Calculated properties

We ran r2SCAN meta-GGA on Rh2ScSi2 in I4/mmm and found that its average volume per atom is 15.4 Å3/atom.
We ran r2SCAN+rVV10 on Eu2PO3N in P21/m and found that its average volume per atom is 13.8 Å3/atom.
When Fe2NiLiO4 in P1 is calculated with r2SCAN+U, the average volume per atom is 9.3 Å3/atom.
We ran r2SCAN meta-GGA on Be4Ni5P in C2/m and found that its average volume per atom is 9.1 Å3/atom.
As measured, TlGaTe2 (I4/mcm) has a volume of 30.48 Å³/atom (diffraction). When thallium gallium ditelluride in I4/mcm is calculated with HSEsol, the average volume per atom is 29.9 Å3/atom.
When HfNa2S3 in C2/m is calculated with r2SCAN+rVV10, the average volume per atom is 20.4 Å3/atom.
In the lab, InNaSe2 (R-3m) shows a volume of 23.79 Å³/atom (diffraction). When InNaSe2 in R-3m is calculated with DFT (PBE), the average volume per atom is 24.9 Å3/atom.
We ran r2SCAN+rVV10 on PbCl2·2H2O in P1 and found that its average volume per atom is 15.5 Å3/atom.
We ran r2SCAN meta-GGA on Co2Y3Si7 in Amm2 and found that its average volume per atom is 16.6 Å3/atom.
When NbTl3S4 in P-43m is calculated with HSEsol, the average volume per atom is 54.3 Å3/atom.
When PdNa6I8 in Fm-3m is calculated with r2SCAN+rVV10, the average volume per atom is 33.7 Å3/atom.
We ran r2SCAN+rVV10 on Hg3O2(TeO3) in P3m1 and found that its average volume per atom is 16.4 Å3/atom.
When lithium tetrathioantimonate in I-42m is calculated with r2SCAN meta-GGA, the average volume per atom is 21.8 Å3/atom.
When Cs2KRhF6 in Fm-3m is calculated with r2SCAN+rVV10, the average volume per atom is 18.1 Å3/atom.
We ran DFT (PBE) on MgTi2B6 in R-3m and found that its average volume per atom is 8.9 Å3/atom.
We ran r2SCAN+rVV10 on Ba3ZrSe5 in P63/mcm and found that its average volume per atom is 28.4 Å3/atom.
We ran r2SCAN meta-GGA on CoMnO5P in C2/c and found that its average volume per atom is 11.0 Å3/atom.
When Ru3Pa2Ge in R-3m is calculated with r2SCAN meta-GGA, the average volume per atom is 17.5 Å3/atom.
We ran r2SCAN+D3 on NH4CdCl3-type strontium hafnium selenide and found that its average volume per atom is 25.4 Å3/atom.
We ran HSE06 hybrid DFT on magnesium fluosilicate in Fm-3m and found that its average volume per atom is 12.3 Å3/atom.
We ran r2SCAN meta-GGA on BeBaSi in P63/mmc and found that its average volume per atom is 24.4 Å3/atom.
We ran r2SCAN meta-GGA on MnNbO4 in P21/c and found that its average volume per atom is 11.2 Å3/atom.
As measured, LiBr (Fm-3m) has a volume of 20.81 Å³/atom (diffraction). When rocksalt lithium bromide in Fm-3m is calculated with DFT (PBE), the average volume per atom is 20.9 Å3/atom.
Measurements on InTaO4 (P2/c) find a volume of 11.98 Å³/atom (diffraction). When InTaO4 in P21212 is calculated with r2SCAN meta-GGA, the average volume per atom is 12.1 Å3/atom.
We ran optB86b-vdW on BaTe2S in Cmcm and found that its average volume per atom is 32.2 Å3/atom.
When Au4Na5O8F in C2/m is calculated with r2SCAN meta-GGA, the average volume per atom is 13.2 Å3/atom.
We ran r2SCAN meta-GGA on Sn3NaGe2 in P-421m and found that its average volume per atom is 25.9 Å3/atom.
In experiments on RuLa2LiO6 (P21/c), the volume is 12.20 Å³/atom (diffraction). We ran r2SCAN meta-GGA on RuLa2LiO6 in P42/n and found that its average volume per atom is 12.1 Å3/atom.
When La5Sb2As2Te in P63/mmc is calculated with r2SCAN meta-GGA, the average volume per atom is 33.0 Å3/atom.
We ran r2SCAN meta-GGA on La2FeSb4 in P-4m2 and found that its average volume per atom is 28.6 Å3/atom.
We ran DFT (PBE) on IrTa2B6 in P-6m2 and found that its average volume per atom is 9.7 Å3/atom.
When AlGaLa2O6 in R-3 is calculated with DFT (PBE), the average volume per atom is 11.7 Å3/atom.